| crystal | symmetry | case | method | remark | result | expt. |
|---|---|---|---|---|---|---|
| bct Sn | I4/mmm | -2.4% uniaxial strain along [100] | DFT-PBEsol | - | electronic DOS in a window of about ±0.2 eV centered on the Fermi energy 0.537 states/eV per atom; ⟨v_F⟩ 15.16 10⁵ m/s; uniaxial normal stress (compression negative) -0.719 GPa | - |
| NaFeO2 | P41212 | - | DFT-PBEsol | - | atomic volume 13.7 A^3/atom | NaFeO2 (Pna21): volume = 13.60 Å³/atom (diffraction) |
| Ti2IrPtSi4 | Pm, monoclinic | biaxially strained by -3% in the (100) plane | SCAN | - | electronic DOS in a window of about ±0.2 eV centered on the Fermi energy 0.376 states/eV per atom; E_strain 25.61 meV per atom; mean in-plane stress σ_∥ (positive = tensile) -9.910 GPa | - |
| Ge2HfTiO6 | Amm2, orthorhombic | - | PW91 | - | formation energy -2.31 eV atom⁻¹ | - |
| Cs2Pb2Cl5Br | Cmmm | +4.5% shear strain between [010] and [100] | DFT (LDA) | - | calculated VBM–CBM gap 1.72 eV | - |
| NaAuBr3 | C2/m, monoclinic | - | DFT-PBE | - | atomic volume 32.3 A^3/atom | - |
| tin disulfide (SnS2) | - | 2D sheet | DFT-PBEsol | - | formation energy -0.44 eV atom⁻¹ | - |
| Mg3Zn2Se5 | I4/mmm | - | r2SCANh | - | calculated VBM–CBM gap 0.97 eV | - |
| Al8P7As | Pmm2 | +2% uniaxial strain along [010] | DFT-PBE | - | calculated VBM–CBM gap 1.41 eV | - |
| rock-salt CaO | Fm-3m | at 0.5 GPa | r2SCAN+D4 | without LO-TO splitting | highest Γ-point phonon frequency 290 1/cm | CaO (Fm-3m) at ambient pressure: highest zone-centre phonon = 295 cm⁻¹ (infrared dielectric response) |
| WSSe | P-6m2, hexagonal | biaxially strained by +1.6% in the (0001) plane | PET-MAD-S 1.6+D3(BJ) (machine-learned potential) | - | E_strain 8.455 meV per atom; mean in-plane stress σ_∥ (positive = tensile) 4.289 GPa | - |
| Heusler FeCo2Si | - | - | DFT (LDA) | doubtful | electronic DOS in a window of about ±0.2 eV centered on the Fermi energy 1.202 states/eV per atom; degree of spin polarisation around E_F -64.88 % | - |
| zirconium disulfide (ZrS2) | Pca21, orthorhombic | - | MACE-MPA-0 (machine-learned potential) | - | atomic volume 20.2 A^3/atom | - |
| cubic perovskite BaFeO3 | - | spin-unpolarized | DFT (r2SCAN) | - | total energy with respect to the ferromagnetically initialised solution 1757 meV per Fe atom | - |
| Sr2ZrTiO6 | P4/mcc, tetragonal | - | DFT-PBEsol | - | atomic volume 12.8 A^3/atom | - |
| AgHgAsS3 | Cc, monoclinic | - | DFT-PBE | - | atomic volume 23.6 A^3/atom | volume = 21.86 Å³/atom (diffraction) |
| SnAl2 | P6222, hexagonal | - | DFT (r2SCAN) | - | atomic volume 20.0 A^3/atom | - |
| L10 NiPt | P4/mmm | - | revPBE | - | electronic DOS in a window of about ±0.2 eV centered on the Fermi energy 1.476 states/eV per atom; ⟨v_F⟩ 3.299 10⁵ m/s; degree of spin polarisation around E_F -43.34 %; max. atomic spin moment m_s 0.680 μ_B | Ni0.5Pt0.5 (alloy, Fm-3m): ordered moment = 0.28 μB (for Ni, magnetic diffuse neutron scattering) |
| FeZn13 | C2/m | +0.5% biaxial strain in the (001) plane | DFT-PBEsol | - | atomic volume 13.8 A^3/atom | unstrained FeZn13 (C2/m): volume = 14.66 Å³/atom (293 K, diffraction) |
| AlN | P63/mmc | started as NiAs type | rSCAN | - | formation energy -1.29 eV atom⁻¹ | AlN (P63mc): formation enthalpy = -318 kJ/mol (298.15 K) |
| Zn2SO4 | P2/c | - | DFT-PBE | - | a 5.548 Å; lattice parameter b 4.511 Å; c-axis length 8.313 Å; mass per unit volume 3.640 g/cm3; mean NN distance 1.673 Å; ∠(a, c) of the conventional cell 95.94 deg | - |
| Sn3ZnO4 | Fmm2, orthorhombic | - | LDA+U | doubtful: it includes the strain energy of another functional's geometry | relative energy taking the Pmm2 atomic ordering with 35% unlike-species pairs as zero -8.452 meV per atom | - |
| Li2Ca4ZnCd | R-3m | -3% biaxial strain in the (0001) plane | DFT-PBEsol | - | atomic volume 25.7 A^3/atom | - |
| Ga2CS | R3m | +2% uniaxial strain along [0001] | GW (G₀W₀@PBE) | - | calculated min. direct gap 1.904 eV | - |
| InSbS3 | C2/m | - | PBE+D3(BJ) | - | mean radius of the first coordination shell around the sulfur site 2.716 Å | - |
| Co4MnSbO8 | C2/m, monoclinic | - | DFT (r2SCAN) | - | max. atomic spin moment m_s 3.790 μ_B | - |
| Ti2CSn MAX phase | P63/mmc | +1.6% biaxial strain in the (0001) plane, other dimensions held | DFT-PBEsol | - | electronic DOS in a window of about ±0.2 eV centered on the Fermi energy 0.467 states/eV per atom; E_strain 8.411 meV per atom; mean in-plane stress σ_∥ (positive = tensile) 5.522 GPa | - |
| Ba2CaTi3O9 | P4/mmm, tetragonal | - | DFT-PBEsol | - | mass per unit volume 5.503 g/cm3; mean NN distance 2.110 Å; a 3.929 Å; c-axis length 11.77 Å; mean bond length between the Ca site and its 12 nearest neighbours 2.720 Å | - |
| Mg4As2S | P3m1, trigonal | P3m1 ordered phase, 25% dissimilar pairs | hybrid DFT (HSE06) | - | calculated VBM–CBM gap 0.00 eV | - |
| ScV2N2Cl | P-6m2, hexagonal | - | AM05 | - | formation energy -1.26 eV atom⁻¹ | - |
| CuZn5O6 | P3m1, trigonal | - | AM05 | doubtful | net magnetization 0.04 μB per atom | - |
| VFe2Al | Fm-3m, cubic | - | DFT-PBE | doubtful | electronic DOS in a window of about ±0.2 eV centered on the Fermi energy 0.091 states/eV per atom | - |